First-principles data

Mo2WTiSi4 (Pmm2, no. 25) | r2SCAN meta-GGA | density of states within about 0.2 eV of the Fermi level 0.449 states/eV per atom
Al2Ga2SbAs3 (Pmm2) | GFN1-xTB (tight binding) | volume 23.9 Å³ per atom
SnC (P3m1, no. 156), +2.4% (0001) biaxial strain | PBEsol0 | calculated smallest direct gap 1.902 eV
NiCu4 (I4/m, no. 87), -2.4% (001) biaxial strain | optPBE-vdW | volume 11.6 Å³ per atom
Ba4In5GaSi2 (Imm2, no. 44) | PET-OMat-S (machine-learned potential) (remark: doubtful: the cell and its end members may not have kept one structure) | energy of mixing from Ba2Ga3Si and Ba2In3Si in the P-6m2 structure 3.856 meV/atom
InAl3P2Sb2 (Cm, no. 8), +1% (001) biaxial strain | DFT (PBEsol) (remark: without LO-TO splitting) | highest zone-center phonon frequency 416 cm⁻¹
CdZn3S4 (P-4m2, no. 115) | HSE06 hybrid DFT | calculated band gap 2.90 eV [experiment: Cd0.25Zn0.75S (alloy, P63mc): band gap = 3.2 eV (film, optical absorption)]
HfTiWSi6 (P2, no. 3) | DFT (PBEsol) | resistivity at 300 K 16.7 μΩ cm
Sc9NiPd2 (Immm, no. 71) | r2SCAN meta-GGA | density of states within about 0.4 eV of the Fermi level 0.971 states/eV per atom | highest zone-centre vibration of the computed cell 245.7 cm⁻¹ | energy of mixing from Sc3Ni and Sc3Pd in the Immm structure 4.328 meV/atom
Rh7Co (Fm-3m, no. 225) | HSE06 hybrid DFT (remark: not the ground state; without LO-TO splitting) | highest zone-center phonon frequency 252 cm⁻¹
Sc4TiVPd6 (C2/m, no. 12) | r2SCAN meta-GGA (remark: doubtful) | density of states within about 0.4 eV of the Fermi level 0.729 states/eV per atom | spin polarisation near the Fermi level 4.54 % | largest spin moment on one atom 2.688 μB
Cs5AgI4 (I4/mmm, no. 139) | r2SCAN-L | formation energy -1.45 eV per atom
Al5As2P3 (R3m, no. 160) | PET-OMat-S (machine-learned potential) | elastic constant C44 38.52 GPa | Poisson's ratio (Hill average) 0.258 | Vickers hardness (empirical estimate) 6.597 GPa | longitudinal speed of sound in a polycrystal 6.836 km/s | transverse speed of sound in a polycrystal 3.907 km/s | elastic Debye temperature 461.9 K
Si3GeC6 (Cm, no. 8), -0.75% (100) biaxial strain | r2SCAN meta-GGA | calculated smallest direct gap 1.415 eV
spinel Fe2PbO4 | HSE06 hybrid DFT (remark: not the ground state) | shear modulus (Hill average) 24.04 GPa | Young's modulus (Hill average) 68.50 GPa | elastic constant C11 184.3 GPa | elastic constant C12 135.1 GPa | elastic constant C44 23.67 GPa | largest spin moment on one atom 4.187 μB
CoInSb (F-43m, no. 216) | PBEsol+SOC | calculated band gap 0.00 eV
Zr3Pt (Pm-3n, no. 223) | HSE06 hybrid DFT (remark: without LO-TO splitting) | highest zone-center phonon frequency 232 cm⁻¹
Zn2SeTe (I-42d, no. 122) | r2SCAN meta-GGA | hole mass (harmonic mean over directions) 0.298 m_e
CoPdAgIn (Pmmm, no. 47) | HSE06 hybrid DFT | lowest optical phonon at the zone centre (negative if imaginary) 97.93 cm⁻¹
BaMnWO6 (P312), -2% uniaxial strain along [11-20] | CHGNet 0.3.0 (machine-learned potential) | volume 15.0 Å³ per atom
Mg2B (P-3m1, no. 164) | r2SCAN meta-GGA | density of states within about 0.2 eV of the Fermi level 0.278 states/eV per atom | Drude plasma energy (mean over directions) 5.983 eV | Drude plasma energy (in the basal plane) 6.320 eV | Drude plasma energy (along c) 5.245 eV | resistivity times mean free path, ρλ (mean over directions) 13.13 10⁻¹⁶ Ω m² | resistivity times mean free path, ρλ (in the basal plane) 11.95 10⁻¹⁶ Ω m²
ScZr2N (Cmmm, no. 65) | HSE06 hybrid DFT | calculated band gap 0.00 eV
half-Heusler LiAlSn (F-43m, no. 216) | AM05 | longitudinal speed of sound in a polycrystal 4.903 km/s | transverse speed of sound in a polycrystal 2.992 km/s | elastic Debye temperature 351.2 K
NbHfC (P3m1, no. 156) | r2SCAN meta-GGA | resistivity times mean free path, ρλ (in the basal plane) 8.751 10⁻¹⁶ Ω m² | resistivity times mean free path, ρλ (along c) 8.965 10⁻¹⁶ Ω m²
half-Heusler HfPtGe, at 10 GPa | PET-OMat-S (machine-learned potential) | volume 18.5 Å³ per atom
GaAl2N3 (P4/nmm, no. 129), +2.4% (110) biaxial strain | DFT (PBEsol) | lowest optical phonon at the zone centre (negative if imaginary) 127.1 cm⁻¹ | mean lattice thermal conductivity at 300 K 11.37 W/(m K) | lattice thermal conductivity across the c axis at 300 K 12.96 W/(m K) | mean lattice thermal conductivity at 300 K with a single isotope of each element 11.41 W/(m K)
CaClAt (P4/nmm, no. 129) | HSEsol | calculated band gap 3.76 eV
TiAs2O6F2 (P-3, no. 147) | HSE06+D3(BJ) | lowest optical phonon at the zone centre (negative if imaginary) 95.10 cm⁻¹
Nb4C3N (Cmmm, no. 65) | HSE03+SOC | calculated band gap 0.00 eV
Re4S4Te3Se (R3m, no. 160), +1% (0001) biaxial strain | rev-vdW-DF2 | volume 21.4 Å³ per atom
wurtzite ZnSe | r2SCAN meta-GGA | volume 22.8 Å³ per atom [experiment: volume = 22.39 Å³/atom (diffraction)]
Sc2S2Se (Immm, no. 71) | PET-OMAD-S (machine-learned potential) | shear modulus (Hill average) 35.44 GPa | Young's modulus (Hill average) 87.33 GPa | Poisson's ratio (Hill average) 0.232 | longitudinal speed of sound in a polycrystal 5.367 km/s | transverse speed of sound in a polycrystal 3.170 km/s | elastic Debye temperature 373.5 K